CCoLa<sub>2</sub>Li (P4/mmm) by GGA-PBEsol → DOS near E<sub>F</sub> (about ±0.2 eV) 0.584 states/eV per atom, Voigt–Reuss–Hill shear modulus 39.74 GPa, polycrystalline Young's modulus (Hill) 102.3 GPa, elastic modulus C<sub>11</sub> 161.4 GPa, elastic modulus C<sub>12</sub> 26.70 GPa, elastic modulus C<sub>13</sub> 25.10 GPa
Ag<sub>2</sub>AuPdSi<sub>6</sub> (P2) by SCAN → DOS near E<sub>F</sub> (about ±0.2 eV) 0.314 states/eV per atom
CaIr2Pb7 (I4/mmm) by r2SCAN+rVV10+SOC → DOS near E<sub>F</sub> (about ±0.2 eV) 0.466 states/eV per atom
Ag<sub>5</sub>Sr (F-43m) by r²SCAN → DOS near E<sub>F</sub> (about ±0.2 eV) 0.463 states/eV per atom, Voigt–Reuss–Hill shear modulus 14.60 GPa, polycrystalline Young's modulus (Hill) 40.94 GPa, elastic modulus C<sub>11</sub> 86.47 GPa, elastic modulus C<sub>12</sub> 61.79 GPa, elastic modulus C<sub>44</sub> 16.33 GPa
CoCuRuTa (Pmmm) by r²SCAN → DOS near E<sub>F</sub> (about ±0.2 eV) 0.421 states/eV per atom, mean Fermi speed 3.984 10⁵ m/s, spin polarization P close to the Fermi level -39.43 %, highest spin moment of any atom 1.227 μB
CrN<sub>5</sub>Nb<sub>3</sub>Zr (R3m) by GGA-PBEsol → DOS near E<sub>F</sub> (about ±0.2 eV) 0.439 states/eV per atom, spin polarization P close to the Fermi level -8.00 %, highest spin moment of any atom 2.080 μB
Hf6PtAl2 (P-62m), +1.6% uniaxial strain along [1-100], other dimensions held by rev-vdW-DF2 → DOS near E<sub>F</sub> (about ±0.2 eV) 0.886 states/eV per atom
CCr<sub>2</sub>Ni<sub>2</sub> (R-3m) by AM05 → DOS near E<sub>F</sub> (about ±0.2 eV) 1.358 states/eV per atom
PrRbTe<sub>2</sub> (R-3m) by GGA-PBEsol → DOS near E<sub>F</sub> (about ±0.2 eV) 2.249 states/eV per atom, mean Fermi speed 0.432 10⁵ m/s, spin polarization P close to the Fermi level 100 %, highest spin moment of any atom 1.978 μB
Al<sub>3</sub>Co<sub>2</sub>Ir<sub>2</sub>Pt (Pmm2) by GGA-PBEsol → DOS near E<sub>F</sub> (about ±0.2 eV) 0.583 states/eV per atom, spin polarization P close to the Fermi level -9.24 %, highest spin moment of any atom 0.962 μB
CdHgSTe (R3m), same cell size and shape as HgZnSTe by optB88-vdW → DOS near E<sub>F</sub> (about ±0.2 eV) 0.059 states/eV per atom
uranium dialuminide (Fd-3m), ε_[001] = +1%, uniaxial by TM → DOS near E<sub>F</sub> (about ±0.2 eV) 1.645 states/eV per atom, spin polarization P close to the Fermi level 40.91 %, highest spin moment of any atom 2.251 μB, strain energy E<sub>s</sub> 1.126 meV atom⁻¹, stress along the uniaxial loading direction (positive for tension) 1.962 GPa
In<sub>2</sub>Sn<sub>2</sub>Te<sub>5</sub> (P-3m1) by vdW-DF2 → DOS near E<sub>F</sub> (about ±0.2 eV) 0.418 states/eV per atom
NiO<sub>6</sub>PtSr<sub>2</sub> (R-3) by DFT-LDA → DOS near E<sub>F</sub> (about ±0.2 eV) 0.605 states/eV per atom
PtAgCuAl (Pmmm), +1.6% biaxial strain in the (001) plane, other dimensions held by WC → DOS near E<sub>F</sub> (about ±0.2 eV) 0.374 states/eV per atom, mean Fermi speed 7.128 10⁵ m/s
antiperovskite Co<sub>3</sub>FeN, ε_[110] = -1.2%, uniaxial by rMGGAC → DOS near E<sub>F</sub> (about ±0.2 eV) 0.560 states/eV per atom, spin polarization P close to the Fermi level -80.88 %, highest spin moment of any atom 3.282 μB
Hf<sub>2</sub>OZr (Cc) by HSE → DOS near E<sub>F</sub> (about ±0.2 eV) 0.218 states/eV per atom
Mg4Pt2GaGe (P-6m2) by LAK → DOS near E<sub>F</sub> (about ±0.2 eV) 0.143 states/eV per atom
GaGe<sub>2</sub>LiRh<sub>4</sub> (P4/mmm), same cell size and shape as Co<sub>4</sub>LiGaGe<sub>2</sub> by vdW-DF3-opt2 → DOS near E<sub>F</sub> (about ±0.2 eV) 0.333 states/eV per atom
As<sub>2</sub>CoRe (P6<sub>3</sub>/mmc) by HSE12s (remark: doubtful: it relaxed to a cell whose proportions differ from the given one's by over 8%) → DOS near E<sub>F</sub> (about ±0.2 eV) 0.277 states/eV per atom, Voigt–Reuss–Hill shear modulus 78.40 GPa, polycrystalline Young's modulus (Hill) 207.3 GPa, elastic modulus C<sub>11</sub> 248.2 GPa, elastic modulus C<sub>12</sub> 151.9 GPa, elastic modulus C<sub>13</sub> 168.7 GPa
BaYb2NiO5 (Immm), +1.5% [001] uniaxial strain, lateral dimensions fixed by GGA-PBEsol (remark: 4f moments left out) → DOS near E<sub>F</sub> (about ±0.2 eV) 0.318 states/eV per atom, spin polarization P close to the Fermi level -67.80 %, highest spin moment of any atom 0.884 μB
AgBa<sub>4</sub>MgSn<sub>4</sub> (Cm), under +2.25% shear between [100] and [010] by GGA-PBEsol → DOS near E<sub>F</sub> (about ±0.2 eV) 0.470 states/eV per atom, strain energy E<sub>s</sub> 1.091 meV atom⁻¹, shear stress 0.472 GPa
CGaMo<sub>2</sub> (P-6m2) by MS0 (remark: doubtful: the average over energy may be far from the value at the Fermi level itself, and can even change the other way) → DOS near E<sub>F</sub> (about ±0.2 eV) 0.537 states/eV per atom
B19 AuTi, P = 7.5 GPa by r²SCAN → DOS near E<sub>F</sub> (about ±0.2 eV) 0.621 states/eV per atom, mean Fermi speed 4.028 10⁵ m/s, spin polarization P close to the Fermi level 32.46 %, highest spin moment of any atom 0.857 μB [measured: AuTi (orthorhombic Pmma) at ambient pressure: ordered moment = 0.15 μB (for Ti, neutron diffraction)]
As<sub>2</sub>La<sub>4</sub>SbTe (P2/m) by r2SCAN+SOC → DOS near E<sub>F</sub> (about ±0.2 eV) 0.312 states/eV per atom
cubic Laves phase Co<sub>2</sub>Y (Fd-3m), +1.6% biaxial strain in (111), no Poisson relaxation by mBEEF → DOS near E<sub>F</sub> (about ±0.2 eV) 0.757 states/eV per atom, spin polarization P close to the Fermi level -56.73 %, highest spin moment of any atom 1.290 μB
Fe4ZnGa3 (R-3m) by HSE03 → DOS near E<sub>F</sub> (about ±0.2 eV) 0.329 states/eV per atom, spin polarization P close to the Fermi level -41.82 %, highest spin moment of any atom 2.946 μB
Al<sub>2</sub>As<sub>3</sub>In<sub>2</sub>N (P3m1) by DFT-LDA → DOS near E<sub>F</sub> (about ±0.2 eV) 0.103 states/eV per atom
Dy<sub>4</sub>S<sub>2</sub>SiSn (I-4m2) by HSE → DOS near E<sub>F</sub> (about ±0.2 eV) 0.136 states/eV per atom, spin polarization P close to the Fermi level 14.29 %, highest spin moment of any atom 5.018 μB
BGaV<sub>2</sub> (P6<sub>3</sub>/mmc) by HSE → DOS near E<sub>F</sub> (about ±0.2 eV) 0.248 states/eV per atom
Ba2IrPtSe6 (Fm-3m) by MS0 → DOS near E<sub>F</sub> (about ±0.2 eV) 1.146 states/eV per atom
PtTe (R-3m), under +0.75% shear between [11-20] and [1-100] by vdW-DF-C09 → DOS near E<sub>F</sub> (about ±0.2 eV) 0.464 states/eV per atom, mean Fermi speed 8.036 10⁵ m/s